Fe3CoNi2 (space group P4/mmm), +2% biaxial strain in the (001) plane by MEAM (force field) => V/N 11.6 Å3/atom
C<sub>2</sub>TiW (space group Pmm2, #25) by DFT (PBEsol) => V/N 10.4 Å3/atom
calcite-type gallium borate by PET-OMat-S (machine-learned potential) => V/N 8.9 Å3/atom [observed: volume = 8.53 Å³/atom (100 K, diffraction)]
HfN<sub>6</sub>Nb<sub>4</sub>Ta (space group Pm, #6), -1.2% [010] uniaxial strain by r2SCAN meta-GGA => V/N 10.7 Å3/atom
MoNiSi (space group F-43m, #216) by revPBE => V/N 14.9 Å3/atom
CdGa<sub>4</sub>MgO<sub>8</sub> (space group F-43m, #216), +1% [110] uniaxial strain by MACE-MPA-0 (machine-learned potential) => V/N 11.4 Å3/atom
CdCo<sub>2</sub>O<sub>3</sub> (space group P3m1, #156) by DFT (PBE) (remark: not the ground state) => V/N 13.2 Å3/atom
C<sub>2</sub>NbSi (space group P6<sub>3</sub>mc, #186), P3m1 ordered phase, 50% dissimilar pairs by PET-OMAD-S (machine-learned potential) => V/N 12.2 Å3/atom
TeBr2 (space group P42/mnm) by rev-vdW-DF2 => V/N 40.5 Å3/atom
AsNbPTa (space group Imm2, #44) by MACE-MPA-0 (machine-learned potential) => V/N 16.5 Å3/atom
Al<sub>7</sub>AsP<sub>6</sub> (space group Cm, #8) by r2SCAN+D3(BJ)-ATM => V/N 20.7 Å3/atom
Au<sub>3</sub>Cu<sub>5</sub>O<sub>4</sub> (space group C2, #5) by r2SCAN meta-GGA => V/N 14.6 Å3/atom
ordered In<sub>0.5</sub>Al<sub>0.5</sub>P (space group R3m, #160), external pressure of 8 GPa by SCAN => V/N 21.0 Å3/atom
hcp La (space group P63/mmc), +2% biaxial strain in the (0001) plane by PET-OMat-S (machine-learned potential) => V/N 38.6 Å3/atom [observed: unstrained La (Fm-3m): volume = 37.03 Å³/atom (diffraction)]
WMoN2 (space group R3), +1.2% biaxial strain in the (11-20) plane by MACE-MPA-0 (machine-learned potential) => V/N 10.1 Å3/atom
F<sub>2</sub>H<sub>2</sub>InLi (space group R3m, #160), external pressure of 4 GPa by PET-OMAD-S (machine-learned potential) => V/N 10.2 Å3/atom
ordered W<sub>0.25</sub>Mo<sub>0.75</sub>S<sub>2</sub> (space group Imm2, #44), -1.5% [100] uniaxial strain by PBE+D3(BJ) => V/N 17.1 Å3/atom
Bi<sub>2</sub>CaPb (space group P4/mmm, #123) by WC => V/N 29.6 Å3/atom
GaGeScSe<sub>4</sub> (space group I-4m2, #119) by DFT (PBE) => V/N 23.2 Å3/atom
Mg<sub>2</sub>O<sub>3</sub>Zn (space group C2/m, #12), C2/m ordered phase, 44% dissimilar pairs by rigid-ion Morse (force field) => V/N 9.4 Å3/atom
rock-salt sodium iodide, under biaxial strain of +1% in the (111) plane by DFT (PBE) => V/N 35.8 Å3/atom [observed: unstrained NaI (Fm-3m): volume = 33.90 Å³/atom (diffraction)]
AlGaO<sub>6</sub>Sc<sub>2</sub> (space group P-6m2, #187) by DFT (PBE) => V/N 11.1 Å3/atom
P<sub>2</sub>PbSi (space group R3m, #160), external pressure of 2 GPa by rVV10 => V/N 25.2 Å3/atom
Cd<sub>3</sub>MgTe<sub>5</sub>Zn (space group Cm, #8) by DFT (PBEsol) => V/N 32.7 Å3/atom